Simulation summary

Calculations on C1 Cd1 N2 [R-3m, #166] with hybrid DFT (HSE06) yield a calculated VBM–CBM gap of 3.62 eV.
Calculations on Bi1 Na2 Te4 Y1 [P2/m, #10] (+2% biaxial (100) strain at constant perpendicular cell length) with hybrid DFT (HSE06) yield a calculated VBM–CBM gap of 1.79 eV.
Calculations on Ba1 Cu1 In5 [P4/mmm, #123] with AM05 yield a calculated VBM–CBM gap of 0.00 eV.
Calculations on RuO4 [I-42m] with HSE06+D3 yield a calculated VBM–CBM gap of 3.79 eV.
Calculations on S2 Se2 Ti1 V1 [P-3m1, #164] with HSE06+D3(BJ) yield a calculated VBM–CBM gap of 0.00 eV.
Calculations on Sc3In3GaN7 [R3m] (-1% biaxial strain in the (0001) plane) with DFT-LDA yield a calculated VBM–CBM gap of 0.41 eV.
With HSE06+D3(BJ), we obtain for Mo1 Nb1 S6 V1 [Cm, #8] (biaxially strained by +2% in the (001) plane) (remark: doubtful) a calculated VBM–CBM gap of 0.27 eV.
With MVS, we obtain for Ga1 Ir1 Li1 Ta1 [F-43m, #216] a calculated VBM–CBM gap of 1.25 eV.
Calculations on Ba2Mg2SeS3 [Pmm2] (+2% uniaxial strain along [001], other dimensions held) with hybrid DFT (HSE06) yield a calculated VBM–CBM gap of 3.05 eV.
Calculations on O8 Sc3 Y1 [Cm, #8] (biaxially strained by +0.8% in the (010) plane) with r2SCAN+D3(BJ)-ATM yield a calculated VBM–CBM gap of 3.93 eV.
Calculations on zircon-type LuVO4 [I41/amd, #141] (at 6 GPa) with hybrid DFT (HSE06) yield a calculated VBM–CBM gap of 4.53 eV. In experiments on LuVO4 (I41/amd) at ambient pressure, the band gap is 3.76 eV (optical absorption).
Calculations on C1 Cr2 La1 Si2 [P4/mmm, #123] with DFT-LDA yield a calculated VBM–CBM gap of 0.00 eV.
With HSE06+D3(BJ), we obtain for 2H-WSe2 (biaxially strained by +0.75% in the (0001) plane) a calculated VBM–CBM gap of 1.47 eV. Experimentally, unstrained WSe2 (2H, P63/mmc) has a band gap of 1.3 eV (time-resolved ARPES).
Calculations on Ga5 N2 P2 Sb1 [R3m, #160] with hybrid DFT (HSE06) yield a calculated VBM–CBM gap of 0.00 eV.
With HSE06@PBE, we obtain for rock-salt CsF [Fm-3m, #225] a calculated VBM–CBM gap of 7.39 eV. Experimentally, it has a band gap of 9.8 eV (rock salt, mostly low-temperature values).
Calculations on full-Heusler MnCo2Sn (applied [110]–[001] shear of +3.38%) with HSE12s yield a calculated VBM–CBM gap of 0.00 eV.
With hybrid DFT (HSE06), we obtain for TaRuCo [P63/mmc] (+3% uniaxial strain along [0001], other dimensions held) a calculated VBM–CBM gap of 0.00 eV.
Calculations on Au1 F1 Rb2 [R-3m, #166] with revM11 yield a calculated VBM–CBM gap of 6.21 eV.
Calculations on C1 O1 Ti4 [P2/m, #10] with HSEsol yield a calculated VBM–CBM gap of 0.00 eV.
Calculations on Sr2CdIn3 [Cm] with HISS yield a calculated VBM–CBM gap of 0.00 eV.
With DFT (PBEsol), we obtain for Co4 Ni5 [I4/mmm, #139] a calculated VBM–CBM gap of 0.00 eV.
Calculations on Mg6InSn [P-6m2] with hybrid DFT (HSE06) yield a calculated VBM–CBM gap of 0.00 eV.
With HSEsol, we obtain for Al5 Rh1 [I4/mcm, #140] a calculated VBM–CBM gap of 0.00 eV.
Calculations on Ni2 P2 Zr1 [I4/mmm, #139] (biaxially strained by -1% in the (100) plane) with hybrid DFT (HSE06) yield a calculated VBM–CBM gap of 0.00 eV.
With MS-PBEl, we obtain for ordered Sn0.125Si0.875 [R3, #146] a calculated VBM–CBM gap of 0.00 eV.
With OFR2, we obtain for Zr2VC3 [P4/mmm] (on the lattice of Ta2VC3) a calculated VBM–CBM gap of 0.00 eV.
Calculations on Ta2CuAl3 [R-3m] with DFT (r2SCAN) yield a calculated VBM–CBM gap of 0.00 eV.
Calculations on TlSe-type TlInTe2 (at 4.5 GPa) with hybrid DFT (HSE06) yield a calculated VBM–CBM gap of 0.35 eV. Experiment gives TlInTe2 (I4/mcm) at ambient pressure a band gap of 0.86 eV (indirect).
With rev-vdW-DF2, we obtain for ordered GaSe0.5S0.5 [R3m, #160] (-1% uniaxial deformation along [1-100]) a calculated VBM–CBM gap of 1.16 eV.
With hybrid DFT (HSE06), we obtain for zinc-blende ZnO (uniaxial [001] strain of +4.5%, laterally clamped) a calculated VBM–CBM gap of 2.08 eV. When unstrained ZnO (zinc blende, F-43m) is measured, the band gap is 3.27 eV.
With N12, we obtain for ordered Si1.5Ge0.5C [I-4m2, #119] (biaxially strained by -1.5% in the (100) plane) a calculated VBM–CBM gap of 0.00 eV.
Calculations on Ag1 Ba2 Br6 Na1 [R3, #146] with DFT (r2SCAN) yield a calculated VBM–CBM gap of 3.64 eV.